DFT-LDA predicts that AsB2P (space group P-4m2) has an average volume per atom of 13 Å3/atom.

GFN1-xTB (tight binding) predicts that CoNiSi4 (space group P4/mmm) (-2.4% [100] uniaxial strain) has an E_strain of 1.620 meV per atom and a uniaxial tensile stress (negative in compression) of -1.981 GPa.

MACE-MPA-0 (machine-learned potential) predicts that Li6O5Pb (space group I4mm) has a K0 of 84 GPa.

PBE+D3(BJ) predicts that I4MnPb (space group R-3m) (ε_biax = +1% in the (0001) plane) has a net magnetic moment μ of 0.8 μB per atom.

PET-OMat-S (machine-learned potential) predicts that Ga3PAs2 (space group Cm) (Cm order) has an average volume per atom of 23 Å3/atom.

In the lab, Na3Sb (P63/mmc) shows a band gap of 1.1 eV (hexagonal, Na3As type, n-type). HSEsol gives hexagonal trisodium antimonide a calculated Eg^dir of 1.039 eV.

DFT (PBEsol) gives Fe2Mn (space group I4/mmm) (-3% [110] uniaxial strain) (remark: doubtful) a mean transverse strain ε_trans of 1.451 %.

DFT (PBE) predicts that CrMo2N4Ta (space group P-6m2) (remark: doubtful: it includes the strain energy of another functional's geometry) has an E_f of -0.5 eV/atom.

CHGNet 0.3.0 (machine-learned potential) gives NiSi2Ti (space group Pmn2_1) (ε_biax = -0.8% in the (001) plane) (remark: doubtful: it relaxed to a cell whose proportions differ from the given one's by over 8%) an E_strain of 0.964 meV per atom and a mean in-plane stress (negative in compression) of -1.258 GPa.

PET-OMAD-S+D3(BJ) (machine-learned potential) predicts that YSc2InN4 (space group R-3m) has an average volume per atom of 12 Å3/atom.

HSE06@PBE predicts that MgO4SiZn (space group C2/m) (-3% [010] uniaxial strain) has a calculated Eg^dir of 5.385 eV.

SCAN gives CoPd2Si6 (space group Immm) a near-Fermi-level density of states (DOS, window half-width ≈ 0.2 eV) of 0.168 states/eV per atom.

DFT (PBE) gives Cl6CsLi4Rb (space group C2/m) (ε_biax = -1% in the (001) plane) a maximum distance from Rb to its first-shell neighbors of 4.425 Å and an ε⊥ (normal to the (001) plane) of 0.456 %.

r2SCAN+rVV10 gives SnCd3Se2Te2 (space group P4mm) (+2% biaxial strain in the (001) plane) a near-Fermi-level density of states (DOS, window half-width ≈ 0.2 eV) of 0.168 states/eV per atom.

DFT (PBEsol) predicts that BiNbO6Sr2 (space group Pmm2) has a conduction-band effective mass of 1.79 mₑ.

DFT (PBE) predicts that AlAsIn2P2 (space group Imm2) (in the In2GaP2As lattice) has a mh* (harmonic average over directions) of 0.152 mₑ.

DFT (PBEsol) gives ordered Cd0.5Zn0.5O (space group R-3m) a near-Fermi-level density of states (DOS, window half-width ≈ 0.2 eV) of 0.155 states/eV per atom.

DFT (PBEsol) predicts that NaTl-type InLi has a lowest q = 0 optical phonon frequency ν_opt (minus sign if imaginary) of 130.8 1/cm.

DFT (PBEsol) gives CoCuNi (space group Imm2) (ε_biax = +1.5% in the (100) plane) a near-Fermi-level density of states (DOS, window half-width ≈ 0.2 eV) of 1.197 states/eV per atom, a mean Fermi velocity ⟨vF⟩ of 2.304 10⁵ m/s, a spin polarization P close to the Fermi level of -73.65 %, a largest single-site spin moment (m_max) of 1.662 Bohr magnetons, an E_strain of 5.554 meV per atom and a mean in-plane stress (negative in compression) of 5.603 GPa.

LAK gives AsBInP (space group Pmm2) (remark: doubtful: it includes the strain energy of another functional's geometry) an E_f of 0.1 eV/atom.

DFT (PBE) gives AlInPSb (space group Pmm2) a lowest q = 0 optical phonon frequency ν_opt (minus sign if imaginary) of 66.34 1/cm.

DFT-LDA predicts that alpha-yttrium trialuminide (ε_biax = -2.4% in the (0001) plane) has a near-Fermi-level density of states (DOS, window half-width ≈ 0.2 eV) of 0.447 states/eV per atom and a mean in-plane stress (negative in compression) of -3.389 GPa.

MACE-MPA-0 (machine-learned potential) gives Mo2Ru (space group P-3m1) an E_f of 0.2 eV/atom.

DFT-LDA predicts that InGaAs2 (space group P3m1) (-1.5% biaxial strain in the (0001) plane) has a lowest q = 0 optical phonon frequency ν_opt (minus sign if imaginary) of 43.21 1/cm.

MACE-MPA-0 (machine-learned potential) gives PdPt2NiSi4 (space group Pm) an arithmetic mean of the Voigt and Reuss shear moduli of 70.97 GPa, a polycrystalline Young's modulus (Hill) of 187.1 GPa, a Poisson's ratio (Voigt–Reuss–Hill average) of 0.318, a longitudinal sound speed in the polycrystalline material of 5.249 km s⁻¹, a transverse acoustic velocity vT in polycrystalline form of 2.712 km s⁻¹ and a ΘD (elastic) of 371.9 K.

WC gives LiNiSi2 (space group Cmcm) a calculated VBM–CBM gap of 0.0 eV.

LAK predicts that CoHfPt2Si4 (space group Pm) has an average volume per atom of 15 Å3/atom.

In the lab, Al2Cu (I4/mcm) shows a volume of 14.96 Å³/atom (diffraction). EAM (force field) predicts that theta-Al2Cu (space group I4/mcm) has an average volume per atom of 16 Å3/atom.

PET-MAD-S 1.6 (machine-learned potential) gives GeCuPF (space group P4/mmm) (remark: without LO-TO splitting) a top zone-centre optical mode of 437 1/cm.

PBE0 gives SSe2Zn3 (space group I-4m2) a calculated Eg^dir of 3.408 eV.

r2SCAN meta-GGA predicts that Hf3N6Nb2Ti (space group C2/m) (+3% [001] uniaxial strain) has a length of lattice vector a of 13.70 Å, a lattice parameter b of 3.110 Å, a lattice parameter c of 6.475 Å, a crystallographic density Dx of 10.61 g/cc, a mean nearest-neighbour distance of 2.186 Å and a minimum first-shell distance around Hf of 2.163 Å.

DFT (PBE) predicts that Sn2LaNbO6 (space group Fm-3m) has a conduction-band effective mass of 0.27 mₑ.